Crystal; Space group; Case; Method; Remark; IP [eV]; measured
ZnBi intermetallic; Pbca; (001) slab, 8.3 Å film; revPBE+D3(BJ); -; 3.97; -
BC8 Si (110) surface; -; 4.7 Å film, hydrogen-capped; WC; -; 5.05; -
Pt₃SnS₂Se₆; -; two-dimensional crystal; TPSS; doubtful; 5.82; -
cesium iodide CsI₃; Pnma; (001) slab, 10.5 Å film; HSE06; -; 6.75; -
3R-WS2; R3m; sheet, 3 layers; LDA; doubtful; 5.25; WS2 (R3m): ionisation energy = 5.74 eV (film, 1 layer)
tin zinc oxide Sn₃ZnO₄; Pmm2; two-dimensional crystal, 1 layer; PBE+D3(BJ); doubtful; 4.88; -
rutile GeO₂ (001) surface; -; 8.7 Å film; SCAN; -; 7.45; -
cadmium chloride CdCl₂; P4̄m2; two-dimensional crystal, 1 layer; PBEsol+D3(BJ); -; 7.69; -
TaNbO5; Cm; (010) surface, 5.8 Å film; AM05; -; 5.92; -
PbFCl-type LaOCl (100) surface; -; 4.1 Å film; PBE; -; 6.94; -
Mo₃S₄SeTe; Cm; two-dimensional crystal, 2 layers; HSEsol; doubtful; 5.11; -
gallium aluminum nitride GaAlN₂; -; (112̄0)-oriented slab, about 8 Å thick, with Sc for the outermost Ga; r²SCAN; -; 4.49; -
BaClBr (100) surface; P4/nmm; 4.9 Å film; PBE0@PBE; -; 8.69; -
GaInSSe; P3m1; two-dimensional crystal, 3 layers; PBE+D3(BJ); doubtful; 5.71; -
GeBiSbTe₄; R3m; two-dimensional crystal, 1 layer; optB88-vdW; doubtful; 5.35; -
copper oxide Cu₂O; Pn3̄m; (111) slab, 9.8 Å film; PBEsol; -; 4.86; ionisation energy = 5.78 eV ((111) face, 90 K, 6 eV laser photoemission)
Ge₂Sb₄SeTe₇; Cm; two-dimensional crystal, 1 layer; LDA; doubtful; 5.16; -
ZrSSe; C2/m; two-dimensional crystal, 1 layer; LAK; -; 6.28; -
Li2ScBiS4; C2/m; (010) surface, 5.7 Å film; SCAN; -; 5.24; -
2H-PbI₂; -; two-dimensional crystal, 2 layers; r²SCAN+rVV10; -; 6.54; -
zinc oxide ZnO; -; (101̄0)-oriented slab, about 11 Å thick; PBEsol; -; 5.89; -
wurtzite GaN (101̄0) surface; P6₃mc; 11.2 Å film; PBE; -; 5.65; "GaN (P63mc): ionisation energy = 7.5 eV (p-type; sum of electron affinity and band gap)"
zinc-blende AlAs; F-43m; (110) surface, 8.1 Å film; PBEsol+D3(BJ); -; 5.32; AlAs (F-43m): ionisation energy = 6 eV
wurtzite CdSe; P63mc; (10-10) surface, 7.6 Å film; WC; -; 5.79; CdSe (P63mc): ionisation energy = 6.65 eV